First-principles data

compound  space group  case  theory  remark  result  expt.
LaSr$_2$N$_2$(10$\bar{1}$7)  R$\bar{3}$m, no. 166  -  r2SCAN meta-GGA  perhaps lowered by a distortion  surface formation energy 0.75 J m⁻²  -
LaGeS$_3$  P2$_1$/c, no. 14  -  HSE06, on the structure from r2SCANh, of the electrons alone, at long wavelengths  -  refractive index n (HSE06) 2.445; optical birefringence from the HSE06 hybrid functional 0.045  -
β-indium monoselenide  P6$_3$/mmc, no. 194  -  HSE06 hybrid DFT  -  calculated energy band gap 1.07 eV  band gap = 1.28 eV
V$_2$PdO$_6$  C2/c, no. 15  -  HSE06 hybrid DFT  -  lattice contribution to the a-axis thermal conductivity at 300 K (HSE06 + BTE) 5.47 W/(m·K); lattice contribution to the thermal conductivity along b at 300 K (Boltzmann transport, HSE06 hybrid functional) 3.94 W/(m·K); HSE06 lattice thermal conductivity κ$_{lat}$ in the c direction at 300 K from the phonon Boltzmann equation 5.41 W/(m·K); phonon mean free path at 50% cumulative lattice thermal conductivity at 300 K (BTE, HSE06) 11.5 nm; isotopically pure mean κ$_L$ at 300 K (HSE06, BTE) 4.91 W/(m·K); HSE06-BTE ratio of four-phonon to total scattering for heat-conducting modes at T = 300 K 21.3 %  -
Ba$_2$S$_3$  P2$_1$/c, no. 14  -  r2SCAN meta-GGA  -  calculated energy band gap 2.34 eV  -
IrNi$_3$Y$_4$  Pmm2, no. 25  -  G₀W₀@r2SCAN  -  τ$_e$ at 2 eV (G₀W₀) 4.7 fs; λ$_{IMFP}$ of electrons at an energy of 2 eV (G0W0) 1.6 nm; λ$_{IMFP}$ of electrons at an energy of 5 eV (G0W0) 0.4 nm; G0W0 hole lifetime at 2 eV 4.1 fs; inelastic mean free path (IMFP) of 2 eV holes from G₀W₀ 0.5 nm  -
Ba$_5$As$_3$O  I4/mcm, no. 140  -  r2SCAN meta-GGA  -  site magnetic moment (max.) 0.27 Bohr magnetons; saturation magnetization 0.00 T; energy advantage of parallel spin alignment over the best alternative arrangement -5 meV per magnetic atom  -
InZn$_2$CuS$_4$  Pmn2$_1$, no. 31  -  r2SCAN meta-GGA  -  mean atomic volume 20.4 Å³ per atom  -
SrMg2As2  P-3m1  (10-11) surface  r2SCAN meta-GGA  -  surface formation energy 0.56 J m⁻²  -
MnYSi  P4/nmm, no. 129  -  r2SCAN meta-GGA  -  density 4.92 g/cm3; E$_{hull}$ (compound itself excluded from the hull) -16 meV/atom; cohesive energy E$_c$ 4.68 eV per atom; N(E$_F$) 0.37 per eV per atom  -
Fe$_7$Zn$_2$O$_{12}$  I4$_1$/amd, no. 141  -  r2SCAN+U  -  density 5.21 g/cm3; E$_{hull}$ (compound itself excluded from the hull) 6 meV/atom  -
Sc2TcSi2  C2/m  spin-orbit: if heavy  r2SCAN meta-GGA  -  logarithmic average phonon frequency ω$_{log}$ 11.8 meV; clean-limit λ$_L$ (r2SCAN, SOC-corrected where applicable) 110 nm; ξ$_0$ (clean limit, r2SCAN + any SOC correction) 70 nm; relative spread of the superconducting gap over the Fermi surface (r2SCAN, with any SOC correction) 80 %; λ⟨ω²⟩ (r2SCAN, with any SOC correction) 245 meV²  -
Cu2B2Se3S  C2  -  QSGW with the vertex  -  vertex-corrected QSGW band gap 2.64 eV; lowest direct QP bandgap (QSGW incl. vertex correction) 2.64 eV  -
ZnBa$_2$N$_2$  I4/mmm, no. 139  -  PBEsol, on the structure from B3LYP, of the electrons alone, at long wavelengths  -  index of refraction (GGA-PBEsol) 2.660; PBEsol birefringence 0.674  -
ordered Hg$_{0.25}$Zn$_{0.75}$Se(1 2 0)  Pmn2$_1$, no. 31  -  r2SCAN+rVV10  -  surface formation energy 0.42 J m⁻²  -
Ag2HgGeTeSe3  P1  (011) surface  r2SCAN meta-GGA  perhaps lowered by a distortion  surface formation energy 0.24 J m⁻²  -
Sc$_4$Ba$_3$O$_9$  R$\bar{3}$m, no. 166  -  PBE0  -  net magnetization 0.00 Bohr magnetons per atom  -
Tl2BeSnTe4  I-42m  -  HSE06, with r2SCAN's spin-orbit correction  -  calculated absorber energy bandgap (E$_g$) in the photodiode 0.77 eV  -
CdMg$_2$Se$_3$  Cc, no. 9  temperature: 300, mass of: Cd, mass: 50.0  Boltzmann equation in r2SCAN+rVV10, with Cd's mass set to 50  -  Γ$_{4ph}$/Γ$_{total}$ of heat-carrying phonons at 300 K (r2SCAN, BTE, mass of one element changed) 18.8 %; phonon mean free path at 50% cumulative lattice thermal conductivity at 300 K (BTE, r2SCAN, one element's mass changed) 168.2 nm; BTE-calculated LTC along the a axis at 300 K using r2SCAN with one element assigned a different mass 10.05 W/(m·K); κ$_l$,b (300 K, BTE, r2SCAN, mass substitution on one element) 9.29 W/(m·K); lattice thermal conductivity along the c axis at 300 K (BTE, r2SCAN, one element's mass modified) 9.71 W/(m·K)  -
SnTi$_3$Y$_4$O$_{14}$  R$\bar{3}$m, no. 166  -  MPB, on r2SCAN with the gap of HSE06  -  minimum pitch between two waveguides at 450 nm 679 nm  -
MgCu$_2$SiSe$_2$S$_2$  C2, no. 5  bands: hse06, direction: fastest, kelvin: 300, field: 100, length: 50, height: 0.225  ensemble Monte Carlo (on r2SCAN's valleys corrected by HSE06, with an input set by hand)  with an input chosen by hand  mean electron velocity over the first 50 nm of travel (E = 100 kV/cm) 1.04 10⁷ cm/s; electron drift mobility in the field direction from Monte Carlo simulation 700 cm²/(V s)  -
Gd2OsAg  P4/mmm  -  r2SCAN meta-GGA  -  B$_0$ 84 GPa  -
La$_2$SrO$_4$  Fd$\bar{3}$m, no. 227  -  r2SCAN meta-GGA  -  aa component of the lattice thermal conductivity tensor at 600 K (BTE with r2SCAN force constants) 3.86 W/(m·K); BTE-calculated b-direction phonon thermal conductivity κ$_{ph}$ at 600 K in r2SCAN 3.86 W/(m·K); c-axis κ$_{lat}$ at 600 K from first-principles Boltzmann transport (r²SCAN) 3.86 W/(m·K); r2SCAN BTE mean free path Λ$_{50}$ at 50% thermal conductivity accumulation at 600 K 43.9 nm; isotope-pure κ$_{ph}$ at T = 600 K, averaged over directions (BTE, r2SCAN) 3.87 W/(m·K); relative weight of four-phonon processes in the scattering of heat-conducting phonons at 600 K (r2SCAN Boltzmann transport) 9.0 %  -
tetragonal AGS  -  -  r2SCAN+rVV10  -  lattice thermal conductivity along the most conductive direction at 300 K (BTE, r2SCAN) 0.97 W/(m·K)  -